Simulation summary

We ran r2SCAN on chalcopyrite zinc germanium nitride(110) surface (terminated by N over ZnGe) and found that its filled surface states above valence top is 0.18 eV and its tensile surface stress averaged over directions is -0.2 N/m. We ran r2SCAN+rVV10 on a self-trapped hole polaron in BiInSe3 (R3m) (remark: no self-trapped carrier was found) and found that its trapping energy is 0.00 eV. When C12H10MgO5S(021) surface (C2/c) (terminated by 2 H over a half-occupied layer of H2O2 and C2HO, from the bulk band edges) is calculated with r2SCAN+rVV10, the ionization potential is 5.9 eV. We ran r2SCAN on the neutral point defect V_Ta in Ta5Ge3 (I4/mcm) (4c position, (x, y, z) = (0, 0, 0), tantalum-rich environment) and found that its unrelaxed formation energy is 2.40 eV and its change of net moment is 0.0 μB. When the point defect C_Bi in antiperovskite Sr3BiN is calculated with r2SCAN+rVV10 with HSE06 band edges, the zero phonon line (electron capture at charge 0) is 0.47 eV, the relaxation energy (electron capture at charge 0) is 0.38 eV, the mean phonon energy (electron capture at charge 0) is 27 meV, the lower bound on the Huang Rhys factor (electron capture at charge 0) is 14.2 and the classical barrier to nonradiative capture (electron capture at charge 0) is 0.01 eV. When the point defect Al_Ho in huntite-type holmium aluminum borate (in the growth environment that most promotes this defect) is calculated with r2SCAN with HSE06 band edges, the formation energy with Fermi level in mid gap is 1.93 eV. We ran HSE06 on P on S's site in AgBS2 (R3c) (site 18b at 0.13 0.02 0.12) (remark: further charges may be stable) and found that its transition level above valence band (0/-1) is 0.82 eV and its transition level below conduction band (0/-1) is 2.22 eV. We ran r2SCAN on the (001) surface of YPt2Si2 (P4/nmm) (ending in Pt over 2 Si and, on the other side, ending in Y over Si) and found that its mean surface energy is 1.91 J/m² and its mean tensile surface stress averaged over directions is 1.5 N/m. When BaMn3O6(100) surface (C2/m) (terminated by 0.5 Ba (out of BaMnO) over 2 O) is calculated with r2SCAN, the work function is 1.9 eV. When CuGaSeS(11-1) surface (Cc) (terminated by Cu over S, from the bulk band edges) is calculated with HSE06, the electron affinity is 4.1 eV. When the point defect Nb_Hf in ordered Hf0.875Zr0.125O2 (P1) (site 1a: 0.02 0.02 0.5) is calculated with r2SCAN with HSE06 band edges, the emission width at 300 K (hole capture at charge 0) is 0.65 eV. We ran r2SCAN+rVV10 on a substitutionally disordered alloy of Zr(S1−xOx)2 (x = 0.372) (P-3m1) (remark: The cell didn't keep the structure that is given, since its atoms lie 0.35 Å (rms) from their sites, so its values are those of a distorted form) and found that its mean lengths of the given structures bonds (Zr–S) is 2.57 Å and its mean lengths of the given structures bonds (Zr–O) is 2.11 Å. We ran HSE06 on the (Hf_Si–Ga_Si) defect complex in quartz (silica) (P3221) (remark: Ga_Si–Hf_Si(0) has rearranged away from the named sites) and found that its net spin moment (charge 0) is 1 μB. We ran r2SCAN on the (Cl_C–Be_Si) defect complex in 4H-silicon carbide and found that its lowest energy found relative to the nearest pair (charge +1, 3.61 Å apart) is 2.13 eV. We ran r2SCAN+rVV10 on a substitutionally disordered alloy of SnxZr1−xSe2 (x = 0.636) (P-3m1) and found that its volume is 26 Å³/atom. We ran HSE06 on HgBeS2(101) surface (I-42d) (terminated by a half-occupied layer of S over Hg, from the bulk band edges) and found that its ionization potential is 7.0 eV. We ran r2SCAN on ordered AuIn0.5Ga0.5(100) surface (P21/m) (terminated by 2 Au over In) and found that its tensile surface stress averaged over directions is 0.6 N/m. We ran HSE06 on Hf on Al's site in Al7BN8 (Cm) (site 4b at 0.34 0.24 0.17) and found that its emission width at 300 K (hole capture at charge 0) is 0.73 eV. We ran r2SCAN on the (001) surface of YP3O9 (P21/m) (ending in YO over O and P) and found that its outer atoms move out from slab middle (Y) is -0.32 Å and its outer atoms move out from slab middle (O) is -0.05 Å. We ran r2SCAN on ordered Mg0.5Zn0.5O(010) surface (Pna21) (terminated by MgZnO2 over MgZnO2, pattern: 2 of 2 that end so) and found that its surface energy is 1.4 J/m2. When the point defect V_P in Ga3Al2P3S3 (Pmm2) (Wyckoff position 1c at (0.5, 0, 0.74), growth conditions giving the defect its lowest formation energy) is calculated with r2SCAN with HSE06 band edges (remark: further charges may be stable), the formation energy with Fermi level at valence band top (charge +3) is 1.18 eV, the formation energy with Fermi level at valence band top (charge +2) is 1.42 eV, the formation energy with Fermi level at valence band top (charge +1) is 1.51 eV, the formation energy with Fermi level at valence band top (charge 0) is 2.63 eV, the formation energy with Fermi level at valence band top (charge -1) is 3.77 eV and the formation energy with Fermi level at valence band top (charge -2) is 6.17 eV. We ran r2SCAN with HSE06 band edges on the point defect V_Rb in RbSn2(PO4)3 (R-3) (site 3a: 0 0 0) (remark: further charges may be stable) and found that its emission width at 300 K (electron capture at charge 0) is 0.84 eV. We ran r2SCAN on magnesium niobate(100) surface (P42/mnm) (terminated by 3 O over MgNb2) and found that its tensile surface stress averaged over directions is -0.2 N/m. When ordered Ga1.5Al0.5O3(0001) surface (R-3) (terminated by Ga over 3 O and Al, from the bulk band edges) is calculated with HSE06, the ionization potential is 7.6 eV. When the (101) surface of Cu2InAlSe4 (I-4) (ending in Cu over Se and Cu, from the bulk band edges) is calculated with HSE06, the electron affinity is 4.3 eV. When Fe on Al's site in Al17O21N3 (P1) (site 1a at 0.0 1.0 0.51) is calculated with r2SCAN with HSE06 band edges, the zero phonon line (electron capture at charge 0) is 3.19 eV, the relaxation energy (electron capture at charge 0) is 0.98 eV, the mean phonon energy (electron capture at charge 0) is 88 meV, the lower bound on the Huang Rhys factor (electron capture at charge 0) is 11.2, the classical barrier to nonradiative capture (electron capture at charge 0) is 1.25 eV and the emission peak if radiative (electron capture at charge 0) is 2.21 eV. We ran r2SCAN on Nb3Cr3N(100) surface (Fd-3m) (terminated by Cr2N2 over 2 Cr) and found that its work function is 3.9 eV. When In on Ga's site next to Mg on Ga's site in β-Ga2O3 (C2/m) is calculated with HSE06, the transition level above valence band (+1/0) is 0.49 eV, the transition level below conduction band (+1/0) is 3.69 eV, the transition level above valence band (0/-1) is 0.80 eV and the transition level below conduction band (0/-1) is 3.38 eV. When the neutral point defect V_Al in BABF (P-62c) (Al-rich growth conditions) is calculated with r2SCAN, the formation energy is 12.8 eV. We ran r2SCAN with HSE06 band edges on the point defect W_i in aluminum nitride (remark: further charges may be stable) and found that its unpaired electrons (charge +5) is 1, its unpaired electrons (charge +4) is 0.00, its unpaired electrons (charge +1) is 1 and its unpaired electrons (charge 0) is 0.00. We ran r2SCAN+rVV10 on diyttrium carbide electride(0001) surface (terminated by Y over C) and found that its work function is 4.0 eV. Experimentally, Y2C (R-3m) has a work function of 2.9 eV (polycrystal, photoelectron spectroscopy). When a substitutionally disordered alloy of (BixSb1−x)2S3 (x = 0.375) (Pnma) is calculated with HSE06, the gaps to the conduction edge at other points (near k = (0, 0.26, 0)) is 2.09 eV and the gaps to the conduction edge at other points (near k = (0.33, 0, 0)) is 2.27 eV.